Simulation summary

AgGaPH (P3m1, No. 156) / SOGGA11-X / volume: 17.4 Å³/atom
YMn2GeSi (I4mm, No. 107) / r²SCAN (remark: doubtful) / volume: 16.4 Å³/atom
MgAu2Al (Fm-3m) / N12 / formation energy: -0.41 eV/atom
C5N4 (R3c, No. 161) / PBEsol+D3(BJ) / volume: 13.6 Å³/atom
TaCo2 (Cmmm) / PET-OMat-S (machine-learned potential) / lowest optical phonon at the zone centre (negative if imaginary): 91.34 cm⁻¹
In7N2P5 (R3m, No. 160) / optB88-vdW / calculated band gap: 0.00 eV
calcium pyrophosphate (C2/m, No. 12) / LDA (remark: doubtful: it includes the strain energy of another functional's geometry) / formation energy: -3.14 eV/atom [measured: Ca2P2O7 (β, P41): formation enthalpy = -798 kcal/mol (298 K)]
Bi2In2S3O3 (P1, No. 1) / GGA-PBEsol / electron effective mass: 0.45 m_e
Ca2Mg2Ag3AuZn2 (C2, No. 5) / MACE-MPA-0 (machine-learned potential) / volume: 21.9 Å³/atom
Ti3MoCu2 (P4/mmm) / r²SCAN / lattice constant a: 3.163 Å / lattice constant c: 8.881 Å / density: 6.852 g/cm³ / mean distance to the nearest neighbour: 2.657 Å
CaLa2Mg (P4mm, No. 99) / GGA-PBEsol / density of states within about 0.2 eV of the Fermi level: 1.162 states/eV per atom / mean Fermi velocity: 2.886 10⁵ m/s / shear modulus (Hill average): 15.97 GPa / Young's modulus (Hill average): 39.57 GPa / elastic constant C11: 48.11 GPa / elastic constant C12: 6.87 GPa
TiHf4 (R-3m) / r²SCAN (remark: doubtful) / volume: 21.6 Å³/atom
BaLaCuO4 (I4mm, No. 107) / MACE-MPA-0 (machine-learned potential) / formation energy: -2.32 eV/atom
macedonite (lead titanate), (110)-plane biaxial strain: +1% / r²SCAN / lattice constant a: 3.853 Å / lattice constant c: 4.531 Å / density: 7.483 g/cm³ / mean distance to the nearest neighbour: 1.983 Å / shortest distance from Pb to its first shell of neighbours: 2.475 Å / longest distance from Pb to its first shell of neighbours: 2.849 Å [measured: unstrained PbTiO3 (macedonite, tetragonal perovskite, P4mm): density = 7.82 g/cm³; unstrained PbTiO3 (tetragonal perovskite, P4mm): a = 3.9 Å (ceramic, 300 K, powder XRD)]
ordered MgS0.25Se0.5Te0.25 (P-4m2, No. 115), uniaxial strain ∥ [110]: +1.6% / HSE / calculated smallest direct gap: 3.028 eV
TiNbSe4 (P-3m1, No. 164) / rVV10 / density of states within about 0.2 eV of the Fermi level: 0.538 states/eV per atom / shear modulus (Hill average): 24.76 GPa / Young's modulus (Hill average): 61.82 GPa / elastic constant C11: 112.8 GPa / elastic constant C12: 27.92 GPa / elastic constant C13: 17.14 GPa